HSE06+D3 predicts that hexagonal GePd2 has a formation energy of -0.75 eV/atom.

PET-OMATPES (a learned potential that was trained on r2SCAN), at its own relaxed structure and not DFT's predicts that KBH4 (P42/nmc) has a formation energy of -0.47 eV/atom. Experimentally, KBH4 (Fm-3m) has a formation enthalpy of -226.9 kJ/mol (single crystal, 298.15 K).

revTPSS predicts that terbium vanadate (I4_1/amd, tetragonal) has a formation energy of -3.02 eV/atom.

DFT-HSE06 gives gallium trichloride (C2/m, monoclinic) a formation energy of -1.24 eV/atom. Experimentally, it has a formation enthalpy of -525 kJ/mol (298 K, thermochemical tables).

vdW-DF-cx gives CdEuGeS4 (Ama2, orthorhombic) a formation energy of -1.02 eV/atom.

r2SCAN0 predicts that La10OSe14 (I4_1/acd, tetragonal) has a formation energy of -2.62 eV/atom.

PET-OMat (a learned potential that was trained on PBE), at its own relaxed structure and not DFT's predicts that MnP-type IrSi (Pnma) has a formation energy of -0.69 eV/atom. When IrSi (Pnma) is measured, the formation enthalpy is -134 kJ/mol (298 K).

optB88-vdW gives Ni2SiO4 (Fd-3m) a formation energy of -1.72 eV/atom. In experiments on it, the formation enthalpy is -328 kcal/mol, or -2.03 eV/atom (spinel, 298 K).